Calculated properties

At the DFT-PBEsol level, AlZr3C2 MAX phase (space group P6_3/mmc, no. 194) shows a mass per unit volume of 5.75 g cm⁻³, an energy relative to the most stable decomposition products of 3 meV/atom and a total DOS at the Fermi energy of 0.29 per eV per atom. As measured, AlZr3C2 (P63/mmc) has a density of 5.77 g/cm³ (theoretical density from lattice parameters).
According to r²SCAN+rVV10, Y4Sb3Se (space group Cmmm, no. 65) (remark: 100% if the elements aren't told apart) has a Wulff area fraction of the main facet family of 68 %.
At the DFT-r2SCAN level, Sn15Cu48Ir (space group Fmm2, no. 42) shows a heat of formation of 0.04 eV per atom.
According to r²SCAN, against HSE06's band edges, N at the O position in beta-Ga2O3 has a position of the defect's donor level below E_CBM of 2.80 eV, an acceptor level above the VBM of 3.02 eV and a depth of the deepest CTL from the closest band edge of 1.38 eV.
According to r²SCAN+D4, tetradymite-type Sb2Te2Se has a computed band gap of 0.25 eV. In experiments on it, the band gap is 0.34 eV (296 K, optical transmission).
At the DFT-PBEsol level, SnV5 (space group Cmmm, no. 65) shows a computed band gap of 0.00 eV.
At the r²SCAN+rVV10 level, CdCu2S2 (space group P-3m1, no. 164) shows a mass per unit volume of 6.15 g cm⁻³, an energy relative to the most stable decomposition products of 70 meV/atom and a cohesive energy of the solid of 3.52 eV per atom.
At the DFT-HSE06 level, ilmenite-type MgGeO3 (space group R-3) shows a V/N of 9.7 Å^3/atom. In experiments on it, the volume is 9.67 Å³/atom (diffraction).
At the DFT-r2SCAN level, Pt5Be4Cd (space group P4/mmm) shows a net spin moment of 0.00 μ_B/atom.
At the HSEsol level, ScBiO4 (space group P2/c, no. 13) shows a heat of formation of -2.06 eV per atom.
At the DFT-r2SCAN level, Ta3FeLu12O28 (space group C2, no. 5) (remark: the magnetic order is undecided) shows a largest atom-resolved magnetic moment of 2.32 μ_B, a magnetic polarization J of 0.06 T and an energy of the lowest non-ferromagnetic order relative to the ferromagnetic state of -1 meV per magnetic atom.
At the r²SCANh level, Sn8Nb7O28As (space group Cm, no. 8) shows a computed band-gap energy (incl. SOC) of 2.57 eV, a mass per unit volume of 5.69 g cm⁻³ and an energy relative to the most stable decomposition products of 167 meV/atom.